Computed values

Within DFT (r2SCAN), hexagonal ordered In0.4Al0.6N (P63/mmc, No. 194) is found to have a volume of 15 Å³ per atom.
monoclinic ScCoNi3As4 (P21/m, No. 11) was studied in r2SCAN+rVV10, where its volume equals 15 Å³ per atom.
monoclinic TiIr2O7 (P21/c, No. 14) was studied in r2SCAN+rVV10, where its volume equals 11 Å³ per atom.
trigonal zinc aluminum selenide (ZnAl2Se4) (P3m1, No. 156) was studied in DFT (r2SCAN), where its volume equals 23 Å³ per atom. When ZnAl2Se4 (I-4) is measured, the volume is 23.58 Å³/atom (diffraction).